- ordered WS0.5SeTe0.5 (P3m1, No. 156): rev-vdW-DF2 cell volume per atom 21.1 A^3/atom
- HgInGa4Se8 (P-42m, No. 111), (001) in-plane biaxial strain of +1%: PBEsol cell volume per atom 25.9 A^3/atom
- chalcopyrite ZGP, (110) in-plane biaxial strain of -0.5%: r2SCAN cell volume per atom 19.7 A^3/atom [observed: unstrained ZnGeP2 (I-42d): volume = 20.05 Å³/atom (diffraction)]
- In7N3Sb2As2 (P1, No. 1): SevenNet-l3i5 (machine-learned potential) cell volume per atom 24.3 A^3/atom
- RhPt2AlGa (Cmmm, No. 65), (100) in-plane biaxial strain of +1.2%: PBEsol cell volume per atom 14.6 A^3/atom
- KBiNb2O6 (I-42m, No. 121): PBEsol cell volume per atom 12.8 A^3/atom
- Li3Y3Pd2PtSi3 (Cm, No. 8), Cm ordering: PET-OMAD-S (machine-learned potential) cell volume per atom 16.4 A^3/atom
- YZnPb (P63/mmc, No. 194): r2SCAN+rVV10+SOC cell volume per atom 23.6 A^3/atom
- cadmium(II) sulfide (R3m, No. 160), +1.5% axial strain in the [1-100] direction: HSE06 cell volume per atom 25.7 A^3/atom [observed: unstrained CdS (F-43m): volume = 24.81 Å³/atom (diffraction)]
- KTlAu2I4 (I222, No. 23), (010) in-plane biaxial strain of -2.4%: HSE06 cell volume per atom 40.8 A^3/atom
- Mo2Co5Rh (Amm2, No. 38), (010) in-plane biaxial strain of +2%: PBEsol cell volume per atom 11.9 A^3/atom
- ordered Cd0.6Zn0.4Te0.8Se0.2 (Cm, No. 8), under 1.5 GPa: Stillinger-Weber (force field) cell volume per atom 29.5 A^3/atom
- Ta4Nb5 (P-3m1, No. 164): r2SCAN cell volume per atom 18.0 A^3/atom
- IrSbTe (P21/c, No. 14): PET-MAD-S 1.6 (machine-learned potential) cell volume per atom 23.4 A^3/atom
- Cs4IrS4 (C2/m, No. 12), +1.5% axial strain in the [100] direction: PBEsol (remark: not the ground state) cell volume per atom 34.2 A^3/atom
- KNbS3 (Amm2, No. 38), -3.6% axial strain in the [001] direction: r2SCAN (remark: doubtful: it relaxed to a cell whose proportions differ from the given one's by over 8%) cell volume per atom 24.3 A^3/atom
- Gd2Mn2O7 (C2/m, No. 12): PET-OMat-S (machine-learned potential) cell volume per atom 15.2 A^3/atom
- monteponite (cadmium(II) oxide), (001) in-plane biaxial strain of +2%: r2SCAN cell volume per atom 13.3 A^3/atom [observed: unstrained CdO (Fm-3m): volume = 12.95 Å³/atom (diffraction)]
- TlTaF8 (Amm2, No. 38): PBEsol cell volume per atom 13.7 A^3/atom
- Ti6PdPt (Pm-3, No. 200): MACE-MPA-0 (machine-learned potential) cell volume per atom 16.0 A^3/atom
- ordered ZrW0.5Mo0.5S4 (Pmm2, No. 25): GFN1-xTB (tight binding) (remark: doubtful: it relaxed to a cell whose proportions differ from the given one's by over 8%) cell volume per atom 19.3 A^3/atom
- C4H7I2NS2 (Cc), at 2.5 GPa: HSE06+D3(BJ) cell volume per atom 12.7 A^3/atom [observed: C4H7I2NS2 (Cc) at ambient pressure: volume = 15.58 Å³/atom (293 K, diffraction)]
- ordered Mg0.75Cd0.25F2 (Cmmm, No. 65): LDA cell volume per atom 11.7 A^3/atom
- SrLaZn2Si2 (P-3m1, No. 164), (0001) in-plane biaxial strain of +1.5%: SevenNet-l3i5 (machine-learned potential) cell volume per atom 23.7 A^3/atom
- Y2AuIr (Fm-3m): PBEsol cell volume per atom 20.8 A^3/atom
- LaCoAl6 (P4/mmm, No. 123): BEEF-vdW cell volume per atom 18.7 A^3/atom
- Li14MnCuO9 (P3, No. 143): PBEsol cell volume per atom 9.0 A^3/atom
- Sc2Ni6B (Fm-3m), +1.6% uniaxial strain along [110]: PBEsol cell volume per atom 11.6 A^3/atom
- Ir8Te5S7 (P1): r2SCAN cell volume per atom 18.8 A^3/atom
- Pb5Se3Te2 (R-3m): r2SCAN cell volume per atom 31.5 A^3/atom
- RuCo3Rh (R3m, No. 160): PET-OMat-S (machine-learned potential) cell volume per atom 12.3 A^3/atom
- IrAlCoCu (P3m1, No. 156): r2SCAN cell volume per atom 12.8 A^3/atom